First-principles data

- V₃Te₄ [P6₃/m]: r2SCAN+rVV10 V/N 26.0 Å3/atom [experimental value: V3Te4 (C2/m): volume 22.29 Å³/atom (diffraction)]